Simulation summary

Within PBEsol, zinc-blende CdTe (space group F-43m) (under uniaxial strain of -1.6% in the [110] direction) is found to have a lowest Γ-point phonon frequency excluding acoustic modes (imaginary reported as negative) of 142.4 cm-1.

Within LDA, ZrS (space group P4/nmm) (+2% biaxial strain in the (001) plane) (remark: doubtful) is found to have a Fermi-surface average of v_F of 5.822 10⁵ m/s and an E_strained − E_unstrained of 12.29 meV atom⁻¹.

Within PBEsol, InAl3P3As (space group Pmm2) is found to have a lowest Γ-point phonon frequency excluding acoustic modes (imaginary reported as negative) of 69.93 cm-1, a mean phonon thermal conductivity κ_ph at a temperature of 300 K of 26.53 W/(m·K) and a Tr(κ_L)/3 at 300 K with zero isotopic mass variance of 26.57 W/(m·K).

InAl3P2As2 (space group R3m) (under 2 GPa) was studied in PET-OMat-S+D3(BJ) (machine-learned potential), where its volume per atom equals 22.2 Å^3/atom.

Ti3PtN (space group Pmmm) was studied in PBEsol, where its calculated band-gap energy equals 0.00 eV.

NbAg2Au (space group I4/mmm) was studied in HSE06, where its DOS within ~0.2 eV of E_F equals 0.403 states/eV per atom and its Fermi-surface average of v_F equals 4.526 10⁵ m/s.

Within TPSS, La3AlC (space group Pm-3m) is found to have a DOS within ~0.4 eV of E_F of 0.800 states/eV per atom.

Au4GaAl3 (space group P4/mmm) was studied in MACE-MPA-0 (machine-learned potential) (remark: doubtful: the cell is unstable against strain in DFT), where its elastic modulus C11 equals 105.3 GPa, its elastic modulus C12 equals 78.70 GPa, its elastic modulus C13 equals 93.36 GPa, its elastic modulus C33 equals 107.2 GPa and its elastic modulus C44 equals -9.79 GPa.

Within evGW@r²SCAN, Na2MnSnSe4 (space group I-4) is found to have a calculated band-gap energy of 2.76 eV.

SmNi2P2 (space group Fmmm) was studied in PET-OMat-S (machine-learned potential), where its volume per atom equals 14.5 Å^3/atom.

Within PBE0, CaClI (space group C2/m) (at 1 GPa) is found to have a calculated E_g^dir of 6.202 eV.

Within r²SCAN, Ca2ZnTe2S (space group Immm) is found to have a hole effective mass (harmonic mean over directions) of 0.474 m_e.

Within HSE06, MgCd3HgO5 (space group P1) is found to have a volume per atom of 15.5 Å^3/atom.

Sr2MgCu (space group P4mm) was studied in r²SCAN, where its volume per atom equals 31.7 Å^3/atom.

Within HLE17, MgZn4S5 (space group I-4) is found to have a calculated band-gap energy of 3.54 eV.

Ti3Ru4Cu (space group R-3m) (at the lattice parameters of Ti3Ru4Al) was studied in r²SCAN, where its e-ph resistivity at 300 K (I ∥ ab) equals 26.55 uOhm cm, its c-axis electron-phonon resistivity at 300 K equals 31.99 uOhm cm, its λ_e-ph equals 0.426 and its electron mean free path λ (300 K) equals 6.445 nm.

Within r²SCAN, ZrNb2N (space group P4/nmm) is found to have a ρ of 7.857 g cm⁻³, a mean nearest-neighbour distance of 2.321 Å, a unit-cell edge length a of 3.313 Å, a c of 11.21 Å and a ⟨d_NN⟩ (Zr site, 5-fold coordination) of 2.317 Å.

Within vdW-DF2, CB4Cl6O (space group R3m) (under 3 GPa) is found to have a volume per atom of 18.8 Å^3/atom. Experimentally, CB4Cl6O (R3m) at ambient pressure has a volume of 22.69 Å³/atom (292 K, diffraction).

Within PBEsol, Sr3PbTe4 (space group Pmmm) is found to have a static dielectric constant of 28.1.

Within v2-sregTM, NbVF6 (space group I4/mmm) (+4.5% biaxial strain in (001), no Poisson relaxation) is found to have a magnetic moment of 0.00 Bohr magnetons per atom.

Within HSE06, GdCuOSe (space group P4/nmm) (under uniaxial strain of +1.5% in the [100] direction) (remark: without LO-TO splitting) is found to have a maximum zone-center phonon frequency (no LO-TO splitting) of 498 cm-1.

Within HSE06+BSE, Rb2MgI4 (space group I4/mmm) is found to have a binding energy of the first direct exciton of 0.827 eV, a first bright exciton energy E_X of 3.012 eV and a n at 589 nm including e–h interaction of 2.071.

Ca4Pt (space group Pm-3m) was studied in HSE06, where its lowest Γ-point phonon frequency excluding acoustic modes (imaginary reported as negative) equals 54.44 cm-1.

Within TASK, RbTaSe2 (space group P-6m2) is found to have a hole effective mass (harmonic mean over directions) of 0.673 m_e.